First-principles data

According to MS2, the (11-20) facet of Mg₂Pb₃S₃Se₂ (R3m) (t_film = 6.0 Å) has an E_vac − E_CBM of 4.16 eV.
According to r2SCAN meta-GGA, the (010) facet of Cd₂Hg₂STe₃ (Cm) (t_film = 9.0 Å) has a surface energy per unit area of 0.19 J/m².
At the HSE06 hybrid DFT level, P_O in orthorhombic inverse perovskite OSiSr₃ (x_P = 25%) (remark: doubtful) shows a calculated max. energy gap near EF of 1.083 eV, a net spin magnetisation per cell of 0.000 μB and a largest local spin magnetic moment μ_spin of 0.000 μB. In experiments on undoped OSiSr3 (Pnma), the band gap is 0.84 eV (powder, diffuse reflectance).
According to r2SCAN+rVV10, neutral V_Sb (site 2 of 3) in Sb₃ScSe₄Te₂ (P1) (30-atom cell, μi = μi(pure element)) (remark: doubtful: it includes the strain energy of another functional's geometry) has a ΔEf of 2.24 eV.
At the HSE06 hybrid DFT level, the (010) surface of Mg8Au3Sn2 (Cmmm) (6.8 Å film) (remark: doubtful: it includes the strain energy of another functional's geometry) shows a surface energy per unit area of 0.81 J/m².
According to r2SCAN+rVV10, the (110) surface of IrNi3 (P4/mmm) (5.5 Å film) has a work function φ of 5.15 eV.
At the r2SCAN+SOC level, Ge_Al (next to 6 Al, 3 Ta and 3 Zr) in Al₂C₄Ta₃Zr₃ (P3m1) (1/6 substitution) shows an electronic density of states near the Fermi level (within about 0.4 eV) of 0.293 states/eV per atom.
According to HSE06 hybrid DFT, a sheet of ZrBrCl has a calculated max. energy gap near EF of 1.046 eV and a calculated E_gap (HOMO-LUMO) of 1.046 eV.
According to DFT-LDA, the (11-20) facet of CdHg₃S₂Te₂ (R3m) (t_film = 10.9 Å) has an IP of 5.37 eV.
According to r2SCAN+SOC, the (110) surface of BaY4In5 (P4/mmm) (8.0 Å film) has a calculated bandgap of 0.00 eV.
According to SCAN+rVV10, Cu₃MnNi₃Sc (R3) has a net magnetic moment μ of 0.55 μ_B/atom.
At the AM05 level, the (001) facet of GeMgY (I4/mmm) (t_film = 7.6 Å) shows a work function φ of 2.36 eV.
At the GGA-PBEsol level, the (001) facet of GeO₃Zn (Pnma) (t_film = 7.5 Å) shows an E_vac − E_CBM of 5.67 eV.
According to HSE12s, the (010) surface of RaS2 (C2/c) (4.8 Å film) has an IP of 5.72 eV.
According to rMS-RPBEl, the (001) surface of PtSbAs (P213) (6.2 Å film) has an IP of 4.77 eV.
According to GGA-PBEsol, P substituting for In in TlSe-type InGaTe2 (I4/mcm) (1 in 8) (remark: doubtful: the moment doesn't fit the electron count, so bands are partly filled on this k-mesh) has a net spin magnetisation per cell of 1.753 μB and a largest local spin magnetic moment μ_spin of 0.454 μB.
At the DD-RSH-CAM+SOC level, Cd₄GeO₁₆Sn₅ (P-1) shows a calculated max. energy gap near EF of 4.078 eV and a calculated E_gap (HOMO-LUMO) of 4.078 eV.
According to rev-vdW-DF2, BCaPt₃ (P-6m2) has an electronic density of states near the Fermi level (within about 0.4 eV) of 0.223 states/eV per atom.
At the r2SCAN meta-GGA level, GaIr₂Ta (I4/mmm) shows an electronic density of states near the Fermi level (within about 0.2 eV) of 0.192 states/eV per atom and an average Fermi velocity of 4.550 10⁵ m/s.
At the r2SCAN meta-GGA level, the (110) facet of Ag₂O₃ (Fdd2) (t_film = 12.1 Å) shows an average nearest-neighbour interatomic distance of 1.984 angstrom, a slab thickness between the outermost nuclei of 11.11 angstrom and a minimum atomic pair distance r_min of 1.948 angstrom.
At the r2SCAN meta-GGA level, the (010) facet of AgCu₆ (Immm) (t_film = 8.7 Å) shows an average nearest-neighbour interatomic distance of 2.504 angstrom, a slab thickness between the outermost nuclei of 7.202 angstrom and a minimum atomic pair distance r_min of 2.460 angstrom.
At the r2SCAN+rVV10 level, neutral V_O (site 2 of 2) in CrHO₂ (Cc) (supercell size: 32 atoms) shows a net spin magnetisation per cell of 0.000 μB and a largest local spin magnetic moment μ_spin of 2.798 μB.
At the PET-OMAD-S (machine-learned potential) level, Si_Ge (next to 2 Ge, 5 Hf and 4 Mo) in Ge₆Hf₅Mo₅ (P321) (1/12 substitution) shows an energy of substitution of -0.43 eV.
At the DFT-LDA level, neutral Alᵢ in Al₃As₂Ga₃P₄ (Pm) (24-atom cell, μi = μi(pure element)) (remark: doubtful: it includes the strain energy of another functional's geometry) shows a ΔEf of 2.52 eV.